Compound  Space group  System  Functional  Remark  Result  observed
GeSiAs2O  No. 9  -  DFT-PBEsol  -  elastic Debye temperature 288.6 K  -
iron arsenic sulfide (FeAsS)  No. 14  -  DFT-PBEsol  -  lattice constant a 5.655 Å; lattice constant b 5.587 Å; lattice constant c 5.678 Å; β of the conventional cell 112.2 °  a = 5.761, b = 5.684, c = 5.767 Å (single crystal, 298 K, single-crystal X-ray diffraction, on the paper's own axes)
CoRuSi2  No. 123  -  DFT-PBEsol  -  density of states within about 0.2 eV of the Fermi level 0.456 states/eV per atom; mean Fermi velocity 3.888 10⁵ m/s  -
zinc metagermanate (ZnGeO3)  No. 12  -  DFT-PBE  -  density 5.639 g/cm³; mean distance to the nearest neighbour 1.874 Å; lattice constant a 12.51 Å; lattice constant b 3.036 Å; lattice constant c 5.977 Å; β of the conventional cell 105.3 °  -
AlBN2  No. 160  neutral nitrogen vacancy (next to 1 B), cell size N_atoms = 28  DFT-PBE  -  net spin moment of the cell 0.999 μB; largest spin moment on one atom 0.243 μB  -
delafossite CoPdO2 (11-20)  No. 166  4.3-Å-thick slab  DFT-PBE  -  surface energy 1.50 J/m2  -
Sn3Ge3N8  R-3m  -  DFT-PBEsol  -  lattice constant a 6.098 Å; lattice constant c 15.11 Å  -
CoFeTe2  No. 115  -  DFT (LDA)  doubtful: it includes the strain energy of another functional's geometry  energy of formation 0.01 eV/atom  -
ordered In0.75Ga0.25Te  No. 156  -  DFT-r2SCAN  -  calculated widest gap near the Fermi level 0.572 eV; calculated gap between filled and empty levels 0.572 eV  -
ordered Zr0.25Ti0.75Si  No. 36  -  DFT-r2SCAN  -  density of states within about 0.4 eV of the Fermi level 0.362 states/eV per atom  -
BeZn2SSe2  P3m1  (11-20) surface, 5.7 Å film  r²SCAN+D4  doubtful: it includes the strain energy of another functional's geometry  surface energy 0.49 J/m2  -
NiAg  R-3m  (10-10) surface, 6.2 Å film  EAM (force field)  -  surface energy 1.09 J/m2  -
In2Cu2AuNi (11-20)  No. 156  6.6-Å-thick slab  DFT-PBEsol  -  density of states within about 0.2 eV of the Fermi level 0.401 states/eV per atom  -
Co3Ti3SiGe2  No. 174  -  MACE-MPA-0 (machine-learned potential)  -  volume 13.5 Å³/atom  -
Al2NiPt (100)  No. 4  4.7-Å-thick slab  r²SCAN+rVV10  -  density of states within about 0.2 eV of the Fermi level 0.511 states/eV per atom  -
Bi3SbTe6  No. 8  isolated sheet, number of layers: 2  rVV10  doubtful  electron affinity 4.76 eV  -
Ta2NbN3  Amm2  -  DFT-PBEsol  -  bulk modulus 356 GPa  -
Mn8Ru4SiGe3  P-43m  -  SevenNet-l3i5 (machine-learned potential)  -  energy of formation -0.26 eV/atom  -
ordered Ga0.5Al0.5P (11-20)  No. 160  5.8-Å-thick slab  PW91  -  electron affinity 5.13 eV  -
ordered CdI0.25Br1.25Cl0.5  -  isolated sheet  DFT-PBE  doubtful  ionization energy 7.02 eV  -
SrKCO3F (11-20)  No. 187  7.8-Å-thick slab  DFT-r2SCAN  -  electron affinity 1.46 eV  -
CdAu2Ca (110)  No. 225  9.7-Å-thick slab  AM05  doubtful  density of states within about 0.2 eV of the Fermi level 0.462 states/eV per atom  -
MnCoB2  Pmn21  (100) surface, 7.5 Å film  DFT-PBEsol  -  density of states within about 0.2 eV of the Fermi level 0.473 states/eV per atom; spin polarisation near the Fermi level -55.73 %; largest spin moment on one atom 2.561 μB  -
β-manganese dioxide  -  manganese-site vanadium, substituted fraction x = 1/8  DFT-PBE  doubtful: it includes the strain energy of another functional's geometry  substitution energy -2.40 eV  -
ordered Ge0.75Si0.25 (100)  No. 115  H-terminated 5.9 Å slab  HSE03  -  ionization energy 4.95 eV  -
ordered In0.25Ga0.75Sb  No. 215  neutral lithium at an interstitial site, supercell size: 32 atoms, reference: pure elements  PET-OMAD-S (machine-learned potential)  -  defect formation energy -0.65 eV  -
zinc blende aluminum antimonide  -  neutral antimony vacancy, cell size N_atoms = 32  LAK  doubtful  net spin moment of the cell 1 μB  -
Ni2CoIrSi4  No. 6  -  PW91  -  volume 12.9 Å³/atom  -
HfZr5Si2O16  I-4m2  -  DFT-PBEsol  -  mean electron mass 2.37 m_e  -
δ1-molybdenum mononitride  -  -  DFT-r2SCAN  -  lattice constant a 2.862 Å; lattice constant c 2.841 Å; density 9.063 g/cm³; mean distance to the nearest neighbour 2.179 Å; shortest distance between two atoms 2.179 Å  a = 2.87, c = 2.81 Å (Bh); MoN (hexagonal): density = 9.18 g/cm³ (theoretical density)
NbZrHfN3  No. 5  -  DFT-r2SCAN  -  density of states within about 0.4 eV of the Fermi level 0.325 states/eV per atom  -
ordered Mg0.25Cd0.25Zn0.5Se0.25S0.75  No. 8  -  DFT-PBEsol  -  calculated band gap 1.64 eV  -